- chalcopyrite AgInS$_2$, under biaxial strain of +1.5% in the (001) plane: HSE06 calculated smallest valence-to-conduction band gap at the same k-point 1.541 eV [experiment: unstrained AgInS2 (I-42d): band gap 1.87 eV (300 K)]
- Li$_3$VO$_4$ (space group #13): r2SCAN calculated smallest valence-to-conduction band gap at the same k-point 2.608 eV [experiment: Li3VO4 (Pmn21): optical gap 3.87 eV (single crystal, UV-visible transmission edge)]
- In3AlSbP2As (space group Ima2), +2% biaxial strain in the (001) plane: PBE0 calculated smallest valence-to-conduction band gap at the same k-point 1.288 eV
- Ba2BiNbO6 (space group I4/m): DD-r²SCANH calculated smallest valence-to-conduction band gap at the same k-point 3.700 eV [experiment: Ba2BiNbO6 (double perovskite, R-3): smallest direct gap 3.24 eV (film, UV-vis transmission and reflection)]
- SnCdSSe (space group #10): HLE17 calculated smallest valence-to-conduction band gap at the same k-point 0.897 eV
- chalcopyrite MgSiN$_2$, under biaxial strain of +2.4% in the (001) plane: HSE06@PBE calculated smallest valence-to-conduction band gap at the same k-point 4.973 eV [experiment: MgSiN2 (Pna21): smallest direct gap 6.35 eV (film, optical transmittance)]
- Cs$_3$ScF$_6$ (space group #225): HSE06+SOC calculated smallest valence-to-conduction band gap at the same k-point 8.427 eV
- thortveitite-type Sc$_2$Si$_2$O$_7$, under 2.5 GPa: HSE06 calculated smallest valence-to-conduction band gap at the same k-point 6.634 eV, harmonic mean of the directional hole effective masses 2.851 m_e
- dolomite CaMgC2O6 (space group R-3): GW (G0W0 from r²SCAN) calculated smallest valence-to-conduction band gap at the same k-point 9.357 eV
- Ca2CrN3 (space group P-1): r2SCAN calculated smallest valence-to-conduction band gap at the same k-point 1.111 eV
- Sr$_3$Al$_3$Si$_2$SbO$_{14}$ (space group #150), under biaxial strain of -0.75% in the (0001) plane: AM05 calculated smallest valence-to-conduction band gap at the same k-point 4.278 eV
- Ba$_4$BiI$_5$ (space group #71), +2.25% shear, axes [010] and [001]: evGW@r²SCAN calculated smallest valence-to-conduction band gap at the same k-point 2.784 eV
- Bi$_2$WO$_6$ (space group #12), under biaxial strain of -3% in the (100) plane: DD-RSH-CAM calculated smallest valence-to-conduction band gap at the same k-point 3.509 eV
- ordered NaSe$_{0.5}$S$_{0.5}$ (space group #186), under biaxial strain of +1.6% in the (10$\bar{1}$0) plane: HSE06 calculated smallest valence-to-conduction band gap at the same k-point 1.790 eV, harmonic mean of the directional hole effective masses 0.874 m_e, ΔE vs. the undeformed cell 1.425 meV atom⁻¹, mean in-plane stress (negative in compression) 0.697 GPa
- CBr4N2S3 (space group Pna21), at 3 GPa: HISS calculated smallest valence-to-conduction band gap at the same k-point 2.432 eV, harmonic mean of the directional hole effective masses 1.898 m_e
- CdZn5SSe5 (space group P3m1), -0.8% uniaxial strain along [11-20]: HSE06 calculated smallest valence-to-conduction band gap at the same k-point 2.288 eV
- C$_3$H$_6$O (space group #14), under 6 GPa: r²SCAN+D3(BJ) calculated smallest valence-to-conduction band gap at the same k-point 3.899 eV
- Ag2InAsSe4 (space group I-4), on the lattice of Ag2InAsTe4: PBEsol calculated smallest valence-to-conduction band gap at the same k-point 1.107 eV
- B$_7$N$_5$P$_2$ (space group #119): HSE06 calculated smallest valence-to-conduction band gap at the same k-point 2.043 eV
- SrPbW$_2$O$_8$ (space group #82): HSE06 calculated smallest valence-to-conduction band gap at the same k-point 5.230 eV, harmonic mean of the directional hole effective masses 2.167 m_e
- Cs$_2$LaYO$_4$ (space group #10): PBEsol calculated smallest valence-to-conduction band gap at the same k-point 2.188 eV
- Cd$_3$MgS$_2$Se$_2$ (space group #65), -0.5% [010] uniaxial strain: r2SCAN calculated smallest valence-to-conduction band gap at the same k-point 0.218 eV
- Ba$_3$SnO$_5$ (space group #215), with the lattice vectors of Ba$_3$GeO$_5$: DD-RSH-CAM calculated smallest valence-to-conduction band gap at the same k-point 3.868 eV
- Cd2ZnSSe2 (space group Cmc21): HSE06 calculated smallest valence-to-conduction band gap at the same k-point 1.993 eV
- Cs$_2$N$_3$I (space group #127): PBEsol+D3(BJ) calculated smallest valence-to-conduction band gap at the same k-point 4.086 eV
- α-PbO$_2$ (space group #60), -1.6% [001] uniaxial strain: HSE06 calculated smallest valence-to-conduction band gap at the same k-point 0.292 eV
- Sr$_2$Ca$_2$MgCdP$_4$ (space group #8), +1% [100] uniaxial strain: PBEsol calculated smallest valence-to-conduction band gap at the same k-point 1.268 eV
- Li2TaNbO6 (space group Imm2): HSE06 calculated smallest valence-to-conduction band gap at the same k-point 4.131 eV, harmonic mean of the directional hole effective masses 1.548 m_e
- C$_{12}$H$_4$I$_4$Se$_2$S$_4$ (space group #2): r²SCANh calculated smallest valence-to-conduction band gap at the same k-point 0.252 eV
- HfZrPtS6 (space group P3m1), on the lattice of HfTiPtS6: HSEsol calculated smallest valence-to-conduction band gap at the same k-point 1.947 eV
- InAl4PSb4 (space group I-4), at 1.5 GPa: mBJ calculated smallest valence-to-conduction band gap at the same k-point 1.991 eV
- C$_6$Cl$_4$O$_2$ (space group #14), under biaxial strain of -0.75% in the (001) plane: HSE06+D3 calculated smallest valence-to-conduction band gap at the same k-point 2.620 eV